DFT results

Q: What does r2SCAN+rVV10 give for C6H5F3N2OS in Pnma?
A: The mean atomic volume is 10.6 Å^3/atom.
In the lab, it shows a volume of 11.46 Å³/atom (diffraction).

Q: What does r2SCAN give for Co2FeMnP2 in Pmc2_1?
A: The mean atomic volume is 11.1 Å^3/atom.

Task: estimate the r2SCAN result for Ni2SbSn in Pmmn.
Answer: mean atomic volume 17.0 Å^3/atom

Q: What does r2SCAN+rVV10 give for Tm(NO3)3 in P21/c?
A: The mean atomic volume is 11.8 Å^3/atom.